[PBEsol on HSE06 bands + SOC] CsAgTe (No. 187) (remark: doubtful: differences from other cells or methods may come from unequal k-meshes, smearings or other settings): electron mobility (directional average, 300 K) = 463.5 cm²/Vs, electron mobility perpendicular to the c axis at 300 K = 602.0 cm²/Vs, μe along c at 300 K = 186.5 cm²/Vs, directionally averaged hole mobility at 300 K = 84.03 cm²/Vs, hole mobility within the (001) plane at 300 K = 121.4 cm²/Vs, 300 K hole mobility along the crystallographic c axis = 9.371 cm²/Vs
[PBEsol on HSE06 bands + SOC] BeTe (F-43m), +1.2% biaxial strain in the (110) plane: electron mobility (directional average, 300 K) = 338.1 cm²/Vs, mean mobility of electrons parallel to the strained plane at T = 300 K = 364.6 cm²/Vs, cross-plane electron mobility (normal to the strained plane, 300 K) = 285.1 cm²/Vs, directionally averaged hole mobility at 300 K = 596.8 cm²/Vs, average hole mobility in the strained plane at 300 K = 424.4 cm²/Vs, p-type carrier mobility at 300 K, perpendicular to the plane of applied strain = 941.6 cm²/Vs [lab value: unstrained BeTe (zincblende, F-43m): hole mobility = 20 cm²/(V s) (298 K)]
[PBEsol on HSE06 bands + SOC] Al2PAs (P3m1), +3% uniaxial strain along [0001]: electron mobility (directional average, 300 K) = 335.2 cm²/Vs, electron mobility μe in the loading direction at T = 300 K = 480.4 cm²/Vs, average electron mobility perpendicular to the stress at 300 K = 262.6 cm²/Vs, directionally averaged hole mobility at 300 K = 264.8 cm²/Vs, hole mobility parallel to the applied stress at 300 K = 79.20 cm²/Vs, μp (⊥ stress, avg., 300 K) = 357.6 cm²/Vs
[PBEsol on HSE06 bands + SOC] Sc2SSe2 (No. 71), +3% (001) biaxial strain: electron mobility (directional average, 300 K) = 68.58 cm²/Vs, mean mobility of electrons parallel to the strained plane at T = 300 K = 66.50 cm²/Vs, cross-plane electron mobility (normal to the strained plane, 300 K) = 72.74 cm²/Vs, directionally averaged hole mobility at 300 K = 74.23 cm²/Vs, average hole mobility in the strained plane at 300 K = 73.05 cm²/Vs, p-type carrier mobility at 300 K, perpendicular to the plane of applied strain = 76.58 cm²/Vs
[PBEsol on HSE06 bands + SOC] MgSnSe2 (No. 156): electron mobility (directional average, 300 K) = 109.4 cm²/Vs, electron mobility perpendicular to the c axis at 300 K = 126.1 cm²/Vs, μe along c at 300 K = 76.07 cm²/Vs, directionally averaged hole mobility at 300 K = 29.67 cm²/Vs, hole mobility within the (001) plane at 300 K = 23.12 cm²/Vs, 300 K hole mobility along the crystallographic c axis = 42.77 cm²/Vs
[PBEsol on HSE06 bands + SOC] half-Heusler LiZnAs (F-43m), -1% uniaxial strain along [110]: electron mobility (directional average, 300 K) = 364.9 cm²/Vs, electron mobility μe in the loading direction at T = 300 K = 348.6 cm²/Vs, average electron mobility perpendicular to the stress at 300 K = 373.0 cm²/Vs, directionally averaged hole mobility at 300 K = 230.0 cm²/Vs, hole mobility parallel to the applied stress at 300 K = 336.0 cm²/Vs, μp (⊥ stress, avg., 300 K) = 177.0 cm²/Vs [lab value: LiZnAs (F-43m): hole mobility = 30 cm²/(V s) (1e+17 carriers per cm³, 295 K, Hall mobility, Hall effect); unstrained LiZnAs (F-43m): electron mobility = 4.8 cm²/(V s)]
[PBEsol on HSE06 bands + SOC] ordered Sc0.5In0.5N (No. 51): electron mobility (directional average, 300 K) = 398.9 cm²/Vs, directionally averaged hole mobility at 300 K = 52.42 cm²/Vs
[PBEsol on HSE06 bands + SOC] w-InN, sheared by +3.6% between the [1-100] and [11-20] axes: electron mobility (directional average, 300 K) = 5577 cm²/Vs [lab value: InN (wurtzite, P63mc): electron mobility = 3200 cm²/(V s) (298 K, low doping)]
[PBEsol on HSE06 bands + SOC] ordered Sc0.75Al0.25N (No. 65), -1.5% (001) biaxial strain (remark: doubtful): electron mobility (directional average, 300 K) = 944.5 cm²/Vs, mean mobility of electrons parallel to the strained plane at T = 300 K = 832.0 cm²/Vs, cross-plane electron mobility (normal to the strained plane, 300 K) = 1170 cm²/Vs, directionally averaged hole mobility at 300 K = 612.4 cm²/Vs, average hole mobility in the strained plane at 300 K = 667.2 cm²/Vs, p-type carrier mobility at 300 K, perpendicular to the plane of applied strain = 502.8 cm²/Vs
[PBEsol on HSE06 bands + SOC] ordered Sn0.25Si0.75 (No. 160), -0.8% (0001) biaxial strain (remark: doubtful): electron mobility (directional average, 300 K) = 692.2 cm²/Vs, mean mobility of electrons parallel to the strained plane at T = 300 K = 689.4 cm²/Vs
[PBEsol on HSE06 bands + SOC] BSe (No. 166): electron mobility (directional average, 300 K) = 467.4 cm²/Vs, electron mobility perpendicular to the c axis at 300 K = 510.2 cm²/Vs, hole mobility within the (001) plane at 300 K = 181.6 cm²/Vs
[PBEsol on HSE06 bands + SOC] HfTi2SiC4 (No. 156): electron mobility (directional average, 300 K) = 152.0 cm²/Vs, electron mobility perpendicular to the c axis at 300 K = 152.5 cm²/Vs, μe along c at 300 K = 150.8 cm²/Vs, directionally averaged hole mobility at 300 K = 39.65 cm²/Vs, hole mobility within the (001) plane at 300 K = 29.06 cm²/Vs, 300 K hole mobility along the crystallographic c axis = 60.82 cm²/Vs
[PBEsol on HSE06 bands + SOC] Be3ZnO4 (No. 121): electron mobility (directional average, 300 K) = 267.7 cm²/Vs, electron mobility perpendicular to the c axis at 300 K = 272.0 cm²/Vs, μe along c at 300 K = 259.2 cm²/Vs
[PBEsol on HSE06 bands + SOC] LiZrRhSn (F-43m): electron mobility (directional average, 300 K) = 12.51 cm²/Vs, mean mobility of electrons parallel to the strained plane at T = 300 K = 12.51 cm²/Vs, cross-plane electron mobility (normal to the strained plane, 300 K) = 12.51 cm²/Vs, directionally averaged hole mobility at 300 K = 26.89 cm²/Vs, average hole mobility in the strained plane at 300 K = 26.89 cm²/Vs, p-type carrier mobility at 300 K, perpendicular to the plane of applied strain = 26.89 cm²/Vs
[PBEsol on HSE06 bands + SOC] CdSiN2 (No. 122): electron mobility (directional average, 300 K) = 231.4 cm²/Vs, electron mobility perpendicular to the c axis at 300 K = 249.1 cm²/Vs, μe along c at 300 K = 196.1 cm²/Vs, mean mobility of electrons parallel to the strained plane at T = 300 K = 249.1 cm²/Vs, cross-plane electron mobility (normal to the strained plane, 300 K) = 196.1 cm²/Vs
[PBEsol on HSE06 bands + SOC] B2NP (No. 115), +1.5% (110) biaxial strain (remark: doubtful: the k-mesh, or the interpolation on it, may be too coarse): electron mobility (directional average, 300 K) = 226.0 cm²/Vs, mean mobility of electrons parallel to the strained plane at T = 300 K = 306.1 cm²/Vs, cross-plane electron mobility (normal to the strained plane, 300 K) = 65.78 cm²/Vs, directionally averaged hole mobility at 300 K = 305.6 cm²/Vs, average hole mobility in the strained plane at 300 K = 326.1 cm²/Vs, p-type carrier mobility at 300 K, perpendicular to the plane of applied strain = 264.8 cm²/Vs